With evGW0@PBEsol, we obtain for SrSiN$_{2}$ (I$\bar{4}$2d) (same cell size and shape as SrGeN$_{2}$) a computed lowest direct bandgap of 4.359 eV. As measured, unstrained SrSiN2 (P21/c) has an optical gap of 4.2 eV (roughly, at an unstated temperature). With PET-OMat-S+D3(BJ) (machine-learned potential), we obtain for Na$_{4}$BaAs$_{2}$ (R$\bar{3}$m) a Hill shear modulus of 19.38 GPa, a polycrystalline Young's modulus (Hill) of 47.58 GPa, a C$_{11}$ of 64.30 GPa, a C$_{12}$ of 18.45 GPa, a C$_{13}$ of 13.30 GPa and a C$_{33}$ of 47.30 GPa. Calculations on Hf$_{2}$SnSb$_{3}$ (P$\bar{4}$m2) ((100) biaxial strain, ε = +1.5%) with r²SCAN (remark: without LO-TO splitting) yield a highest-frequency Γ mode without LO–TO splitting of 195 1/cm. With r²SCAN, we obtain for potassium metaaluminate (Pna2$_{1}$) a minimum optical phonon frequency ω$_{min}$ at the Γ point (imaginary modes negative) of 65.66 1/cm. Calculations on ScAl$_{5}$N$_{6}$ (P$\bar{4}$m2) ((110) biaxial strain, ε = +0.8%) with r²SCAN (remark: without LO-TO splitting) yield a highest-frequency Γ mode without LO–TO splitting of 853 1/cm. Calculations on VTi$_{2}$Se$_{4}$Te$_{2}$ (C2/m) with r2SCAN+rVV10 yield a mean atomic volume of 23.4 A^3/atom. Calculations on In$_{2}$AlGaP$_{2}$Sb$_{2}$ (Cm) ((010) biaxial strain, ε = -1.6%) with HSE06 yield a computed lowest direct bandgap of 1.264 eV, an elastic strain energy of 5.689 meV per atom and a direction-averaged in-plane stress σ$_{ip}$ (positive for tension) of -2.124 GPa. Calculations on MgGa$_{2}$TeSe$_{3}$ (P1) with PBEsol yield a density ρ of 4.711 g cm⁻³, a mean NN distance of 2.475 Å, an a-axis lattice constant of 5.770 Å, a unit-cell parameter b of 5.891 Å, a c of 6.767 Å and an average distance from Te to its 3 nearest neighbors of 2.671 Å. With PBEsol, we obtain for ordered AgGaSe$_{0.5}$S$_{0.5}$Te (C2) a conduction-band effective mass of 0.07 m_0. Calculations on beta-gallium sesquioxide (C2/m) with PET-OMAD-S (machine-learned potential) yield a mean atomic volume of 10.6 A^3/atom. Experiment gives it a volume of 10.44 Å³/atom (273 K, diffraction). With r2SCAN+SOC, we obtain for MgPt$_{5}$ (Cmmm) a computed band gap of 0.00 eV. With HSE06@PBE, we obtain for Ga2BP3 (I-4m2) (on the lattice of Al2BP3) a computed lowest direct bandgap of 1.489 eV. With SevenNet-0 (machine-learned potential), we obtain for Hg3Zn2Se2Te3 (Imm2) a minimum optical phonon frequency ω$_{min}$ at the Γ point (imaginary modes negative) of 11.98 1/cm. With PET-MAD-S 1.6 (machine-learned potential), we obtain for Sc$_{3}$In$_{4}$Si$_{2}$ (P$\bar{6}$2m) a minimum optical phonon frequency ω$_{min}$ at the Γ point (imaginary modes negative) of 54.64 1/cm. With PBEsol, we obtain for LaSi$_{2}$Al$_{2}$ (I4/mmm) (remark: without LO-TO splitting) a highest-frequency Γ mode without LO–TO splitting of 340 1/cm. Calculations on TiHfNi (Fmmm) with optPBE-vdW yield an average DOS within approximately ±0.2 eV of the Fermi level of 1.180 states/eV per atom. Calculations on K$_{2}$BaTa$_{2}$O$_{7}$ (I4/mmm) (pressure: 4 GPa) with optB88-vdW yield a computed band gap of 2.15 eV. Calculations on W$_{2}$Nb$_{3}$C$_{5}$ (P$\bar{6}$m2) with LDA yield an average DOS within approximately ±0.2 eV of the Fermi level of 0.520 states/eV per atom. Calculations on Be$_{2}$Zn$_{3}$S$_{4}$Se (I$\bar{4}$m2) (+3.6% shear deformation between [100] and [001]) with r2SCAN+D3(BJ)-ATM yield an orientationally averaged electronic relative permittivity ε$_{r}$,∞ of 5.380 and a mean long-wavelength refractive index of 2.319. Calculations on V6GeSn (Pm-3) with LDA (remark: doubtful: it includes the strain energy of another functional's geometry) yield a formation energy from the elements of -0.21 eV per atom. With LDA, we obtain for Rb$_{2}$NaAgTiSe$_{4}$ (C222) a formation energy from the elements of -1.05 eV per atom. Calculations on Ag3SbO4 (P-43n) (+2% uniaxial strain along [110]) with HSE12 (remark: doubtful) yield a computed lowest direct bandgap of 1.319 eV. Calculations on LiSc$_{2}$In (Cmcm) with PBEsol (remark: without LO-TO splitting) yield a highest-frequency Γ mode without LO–TO splitting of 359 1/cm. With r2SCAN+rVV10, we obtain for MgScAgNi (F$\bar{4}$3m) (same cell size and shape as MgScPdNi) a net magnetic moment μ of 0.00 μB per atom. Calculations on CaPb$_{2}$I$_{6}$ (C2/m) with rVV10 yield a K$_{0}$ of 17 GPa. Calculations on Hg$_{2}$Tl$_{4}$Cl$_{3}$F (C222) with PET-MAD-S 1.6 (machine-learned potential) yield a mean atomic volume of 33.5 A^3/atom. With HSE06, we obtain for Mg$_{5}$CdTe$_{6}$ (Pm) an average distance from Mg to its 4 nearest neighbors of 2.800 Å and an average distance from Cd to its 4 nearest neighbors of 2.839 Å. With r²SCAN, we obtain for strontium dialuminate (C2/c) (uniaxial strain ∥ [010]: -2%) a mean atomic volume of 13.0 A^3/atom. In the lab, unstrained SrAl4O7 (C2/c) shows a volume of 13.03 Å³/atom (diffraction). With SevenNet-l3i5 (machine-learned potential), we obtain for SrYAlGa$_{3}$ (R3m) a Hill shear modulus of 20.45 GPa, a polycrystalline Young's modulus (Hill) of 55.16 GPa, a maximum phonon frequency at Γ (simulation cell) of 238.6 1/cm, a mixing enthalpy with respect to F$\bar{4}$3m SrYAl$_{4}$ and F$\bar{4}$3m SrYGa$_{4}$ of -14.44 meV per atom, a ν$_{H}$ of 0.348 and a polycrystalline longitudinal sound velocity of 4.075 km/s. Calculations on Mn$_{4}$Fe$_{2}$GeSi (P$\bar{4}$m2) with r²SCAN (remark: doubtful) yield a mean atomic volume of 11.8 A^3/atom. Calculations on MgZr3 (P-6m2) with EAM (force field) yield a Hill shear modulus of 31.90 GPa, a polycrystalline Young's modulus (Hill) of 85.84 GPa, a C$_{11}$ of 131.7 GPa, a C$_{12}$ of 81.81 GPa, a C$_{13}$ of 58.24 GPa and a C$_{33}$ of 173.5 GPa. With PET-OMat-S (machine-learned potential), we obtain for Al$_{2}$Sn$_{2}$Se$_{3}$S (Fmm2) (under uniaxial strain of -4.5% in the [010] direction, other dimensions fixed) (remark: without LO-TO splitting) a highest-frequency Γ mode without LO–TO splitting of 435 1/cm.